Simulation summary

HSE06 predicts that rhombohedral MgZn4S4Se in R3m, rhombohedral (cell parameters taken from CdZn4S4Se) has a calculated energy band gap of 2.8 eV.
PBEsol predicts that tetragonal Au2AgZn in P4/mmm, tetragonal (at 8 GPa) has a calculated energy band gap of 0.0 eV.
HSE06 gives cubic Ba2CdIn in Fm-3m, cubic (cell parameters taken from Ba2ZnIn) a calculated energy band gap of 0.0 eV.
WC predicts that tetragonal ZrVAu in P4/nmm, tetragonal (at 2.5 GPa) has a calculated energy band gap of 0.0 eV.
DD-r2SCANH predicts that La2LuAlO6 in R-3 has a calculated energy band gap of 7.1 eV.
HSE06 predicts that rutile stannic oxide in P4_2/mnm, tetragonal (ε_biax = -1.2% in the (100) plane) has a calculated energy band gap of 3.1 eV. Measurements on unstrained SnO2 (P42/mnm) find a band gap of 3.5 eV (approximate).
HSE06 predicts that tetragonal Cu2InAlS4 in I-42m, tetragonal has a calculated energy band gap of 1.8 eV.
AM05 predicts that zircon-type lutetium orthophosphate has a calculated energy band gap of 6.1 eV. In the lab, LuPO4 (I41/amd) shows an optical gap of 8.6 eV (host exciton creation energy).
HSE06 gives Au in Fm-3m (+3% biaxial strain in the (111) plane) a calculated energy band gap of 0.0 eV. When unstrained Au (Fm-3m) is measured, the band gap is 0 eV (a metal, no gap).
PBEsol predicts that monoclinic Lu3HfPd4 in Cm, monoclinic (+1.6% axial strain in the [001] direction) has a calculated energy band gap of 0.0 eV.
HSE06 gives tetragonal Ga2MoWO8F2 in P-4m2, tetragonal (uniaxial [100] strain of +1.6%, laterally clamped) a calculated energy band gap of 4.8 eV.
PBEsol+D3 gives monoclinic Cs3KAg2P2 in Pm, monoclinic a calculated energy band gap of 0.9 eV.
GW (G0W0@HSE06) predicts that tetragonal oxygen in P4_2/mnm, tetragonal (at 1.5 GPa) has a calculated energy band gap of 8.0 eV.
rVV10 predicts that monoclinic Zr3Se2SH3Cl3 in Cm, monoclinic has a calculated energy band gap of 1.9 eV.
optB88-vdW gives delafossite PdCoO2 in R-3m, rhombohedral (ε_biax = -0.8% in the (10-10) plane) a calculated energy band gap of 0.0 eV. In the lab, unstrained PdCoO2 (R-3m) shows a band gap of 0 eV (a metal, no gap).
HSE06 gives orthorhombic zinc metagermanate in Amm2, orthorhombic a calculated energy band gap of 3.3 eV.
r2SCAN+SOC predicts that monoclinic ZrSeTe in C2/m, monoclinic (uniaxial [100] strain of +1.6%, laterally clamped) has a calculated energy band gap of 0.0 eV.
M11-L gives Mo4S7Te in R3m a calculated energy band gap of 0.0 eV.
r²SCAN predicts that cubic TaRh7 in Fm-3m, cubic has a calculated energy band gap of 0.0 eV.
PBEsol+D3(BJ) gives dolomite-type SrMgC2O6 (+2% equibiaxial strain in (0001), other strain components zero) a calculated energy band gap of 5.0 eV.
HSE06 gives trigonal NaScS2 in P-3m1, trigonal a calculated energy band gap of 2.7 eV.
HISS gives trigonal LiSrZnF6 in P312, trigonal a calculated energy band gap of 0.0 eV.
HSE06 gives HfAu2Ga in P4/mmm a calculated energy band gap of 0.0 eV.
evGW0@r2SCAN gives tetragonal Bi3O4Br in P4/mmm, tetragonal a calculated energy band gap of 1.7 eV.